Calculated properties

NiCl2 (nickel chloride) [C2/m] by optB86b-vdW (remark: not the ground state) → largest single-site spin moment (m_max) 1.440 μB [observed: NiCl2 (R-3m): ordered moment 2.11 μB (for Ni)]
CuF2 (copper fluoride) [Pbca], +1% axial strain in the [100] direction by r²SCAN+D3(BJ) → largest single-site spin moment (m_max) 0.742 μB, strain-induced change in total energy 0.280 meV atom⁻¹, uniaxial normal stress (compression negative) 0.842 GPa [observed: CuF2 (P21/c): ordered moment 0.75 μB (for Cu, at 1.9 K, by neutron diffraction, on a powder)]
KFeCl3 (potassium iron chloride) [Pnma] by GGA-PBEsol → largest single-site spin moment (m_max) 3.408 μB [observed: ordered moment 4.1 μB (for Fe, 4.2 K, neutron diffraction)]
Ba2SrV6O18 [C222] by r²SCAN → largest single-site spin moment (m_max) 0.000 μB
Ni3TeO6 [R3] by GGA-PBEsol (remark: not the ground state) → largest single-site spin moment (m_max) 1.557 μB [observed: ordered moment 2.03 μB (for Ni, neutron powder diffraction)]
H2MnO2 [C2/m] by rVV10 → largest single-site spin moment (m_max) 4.168 μB [observed: H2MnO2 (trigonal, P-3m1): ordered moment 4.9 μB (for Mn, 4.2 K)]
CsGeNiO4 [P63] by r²SCAN → largest single-site spin moment (m_max) 1.970 μB
SSeV, 2D form by WC → largest single-site spin moment (m_max) 0.802 μB
CoF2 [P42/mnm] by GGA-PBE → largest single-site spin moment (m_max) 2.539 μB [observed: ordered moment 2.57 μB (for Co, at a low temperature)]
TaV3O8 (tantalum vanadium oxide) [Amm2], +1% axial strain in the [010] direction by HSEsol → largest single-site spin moment (m_max) 1.655 μB
FeO4P-II by GGA-PBE → largest single-site spin moment (m_max) 3.995 μB [observed: FeO4P (Pnma): ordered moment 4.15 μB (for Fe, at 2 K, by neutron diffraction, on a powder)]
FeNbO4 [F222] by GGA-PBEsol → largest single-site spin moment (m_max) 3.722 μB
PrN (praseodymium nitride) [Fm-3m], +1% (001) biaxial strain by HSE (remark: doubtful: the cells may be in different spin or electronic states, so their differences needn't come from the stated change) → largest single-site spin moment (m_max) 1.868 μB
RbNiCl3 (rubidium nickel chloride) [P63/mmc], +2% axial strain in the [0001] direction by PBE0 → largest single-site spin moment (m_max) 1.649 μB [observed: unstrained RbNiCl3 (P63/mmc): ordered moment 1.3 μB (for Ni, at a low temperature, by neutron scattering)]
α-MnTe [P63/mmc] by HSE → largest single-site spin moment (m_max) 4.383 μB [observed: ordered moment 4.62 μB (for Mn, at 2 K, by neutron diffraction, on a single crystal)]
BaLuMn2O5 (barium lutetium manganese oxide) [P4/nmm] by r²SCAN → largest single-site spin moment (m_max) 4.210 μB